DFT results

Zn2SSe in I-42d / MACE-MPA-0 (machine-learned potential) / elastic constant C44: 41.42 GPa / Poisson's ratio (Hill average): 0.302 / longitudinal speed of sound in a polycrystal: 4.704 km/s / transverse speed of sound in a polycrystal: 2.507 km/s / elastic Debye temperature: 297.9 K
trigonal Ba2SeH2 in No. 164 / HSE06 / mean electron mass: 0.64 m_e
hexagonal Zr3Ti3Sn2Si (zirconium titanium tin silicide) in No. 189 / HSE06 / density of states within about 0.4 eV of the Fermi level: 0.334 states/eV per atom
monoclinic strontium mononitride (SrN) in No. 12 / BEEF-vdW / density of states within about 0.4 eV of the Fermi level: 0.483 states/eV per atom
In8P5Sb3 in Pm, neutral P-on-Sb antisite (site 2 of 3), 32-atom cell, from the pure elements / r2SCAN / defect formation energy: -0.5 eV
rhombohedral Cd6HgSe7 (cadmium mercury selenide) in No. 160, Cd-site Zn (site 4 of 6), sublattice concentration 1/18 / HSE12s+SOC / calculated widest gap near the Fermi level: 0.990 eV / calculated gap between filled and empty levels: 0.990 eV
L21 MnPd2In, (110) facet, film 6.7 angstroms in thickness / AM05 / density of states within about 0.2 eV of the Fermi level: 0.604 states/eV per atom / largest spin moment on one atom: 4.191 μB
orthorhombic Ga4NPAs2 in No. 38, neutral missing Ga atom (next to 2 N), relative to the pure elements, supercell of 32 atoms / r2SCAN / defect formation energy: 2.2 eV
Sc2GeN in P63/mmc, (10-10) surface, 13.9 Å film / PBEsol / density of states within about 0.2 eV of the Fermi level: 0.424 states/eV per atom
rhombohedral Sc4Pd2CuGa intermetallic in No. 166, Ga-site Al, sublattice concentration 1/4 / BEEF-vdW (remark: doubtful: it includes the strain energy of another functional's geometry) / substitution energy: 0.3 eV
A15 V3As, vanadium-site W, sublattice concentration 1/24 / r²SCAN+SOC (remark: doubtful: it includes the strain energy of another functional's geometry) / substitution energy: 0.9 eV
rhombohedral In6AlP5Sb2 in No. 160, P-site S (site 2 of 5), S doping level: 20% / r2SCAN / lattice constant a: 4.318 Å / lattice constant c: 72.16 Å / mean distance from the doped site to its 4 nearest neighbours: 2.545 Å / change in volume per atom: 0.975 %
monoclinic barium pyrovanadate (Ba2V2O7) in No. 12, (110) facet, film 18.5 angstroms in thickness / HSE06 / electron affinity: 1.6 eV
monoclinic ordered Ga0.625Al0.375P in No. 8, neutral missing Ga atom (site 1 of 5), relative to the pure elements, supercell of 32 atoms / LDA (remark: doubtful: it includes the strain energy of another functional's geometry) / defect formation energy: 4.5 eV
trigonal In3Ga4AlN8 (indium gallium aluminum nitride) in No. 156, neutral missing Ga atom (site 4 of 4), 48-site supercell / r²SCAN50 / net spin moment of the cell: 3 μB / largest spin moment on one atom: 0.570 μB
arsenic(III) oxide (As2O3), As-site Si (site 2 of 2) in a sheet, sublattice concentration 1/8 / HLE17 (remark: doubtful) / electron affinity: 3.5 eV
BaZrN2 (barium zirconium nitride), thin film exposing the (100) face, approximately 10 Å thick, with Ca on the outermost Ba sites / r2SCAN / calculated band gap: 1.7 eV
orthorhombic NaAcPb2Se2S2 in No. 44 / r2SCAN / energy of formation: -1.4 eV/atom
orthorhombic Sr2Au2Bi intermetallic in No. 65, (110) facet, film 4.5 angstroms in thickness / PBEsol / surface energy: 0.8 J/m2
rhombohedral cesium hexafluoroaurate (CsAuF6) in No. 148 / r2SCAN / lattice constant a: 7.866 Å / lattice constant c: 7.973 Å / density: 5.176 g/cm³ / mean distance to the nearest neighbour: 2.060 Å / shortest distance between two atoms: 1.911 Å; vs observed: a = 7.81 Å (powder XRD)
orthorhombic Ti2VSi6 (titanium vanadium silicide) in No. 21, (001) facet, film 12.9 angstroms in thickness / PBEsol / work function: 3.7 eV
monoclinic La2WMoC3 (lanthanum tungsten molybdenum carbide) in No. 8, (010) facet, film 8.5 angstroms in thickness / r²SCAN+SOC / work function: 2.8 eV
trigonal Nb6SnS8 (niobium tin sulfide) in No. 147, S-site I (6-fold site), sublattice concentration 1/16 / PBEsol / density of states within about 0.4 eV of the Fermi level: 0.351 states/eV per atom
Ba2MgGa7 in P-4m2, Sn substituting for Mg, 1 in 4 / SevenNet-l3i5 (machine-learned potential) / substitution energy: -0.1 eV
Ti2Co in I4/mcm, neutral Ti vacancy, 24-atom cell / HSE06 / density of states within about 0.4 eV of the Fermi level: 0.736 states/eV per atom
triclinic SrPS4 in No. 2 / PBEsol (remark: doubtful) / mean electron mass: 1.65 m_e
Hf2PtGe2 in C2/m, (010) surface, 8.1 Å film / BEEF-vdW / density of states within about 0.2 eV of the Fermi level: 0.719 states/eV per atom
trigonal ordered Ba0.5Sr0.5 in No. 164, (10-10) facet, film 7.4 angstroms in thickness / WC (remark: doubtful) / density of states within about 0.2 eV of the Fermi level: 2.138 states/eV per atom
cubic Sc3ZrO (scandium zirconium oxide) in No. 221, neutral missing Sc atom, relative to the pure elements, supercell of 40 atoms / PET-OMAD-S (machine-learned potential) / defect formation energy: 2.6 eV
orthorhombic HfZrAs2S2 in No. 44, (100) facet, film 3.6 angstroms in thickness / r2SCAN / surface energy: 1.0 J/m2
cubic Cu4CdSn3Bi4 intermetallic in No. 215 / PBEsol / calculated band gap: 0.0 eV
monoclinic Sc5Co2 intermetallic in No. 15, (001) facet, film 6.3 angstroms in thickness / PBEsol / work function: 3.4 eV